## Ni2AuCu6Sn3 (Imm2, #44), pressure: 20 GPa
r2SCAN results
V/N: 12.7 Å³/atom

## Pt3TeS3Se2 (P3m1, #156), -2% isotropic strain within the (0001) plane
r2SCAN+D3(BJ) results
V/N: 20.2 Å³/atom

## In2BiTe (R-3m)
r2SCAN results
V/N: 30.4 Å³/atom

## CaMg5As4 (P-3m1, #164), -1% isotropic strain within the (0001) plane
PBEsol results
V/N: 21.7 Å³/atom

## Sc3TaCo4 (P4/mmm), -2% biaxial strain in the (001) plane
MACE-MPA-0 (machine-learned potential) results
V/N: 14.7 Å³/atom

## scotlandite (PbSO3)
SevenNet-l3i5 (machine-learned potential) results
V/N: 15.6 Å³/atom
measured: volume = 14.77 Å³/atom (diffraction)

## RhIn3 (P4_2/mnm, #136)
PBEsol results
V/N: 21.7 Å³/atom

## CSe2 (Cmce), at 1 GPa
LDA results
V/N: 22.8 Å³/atom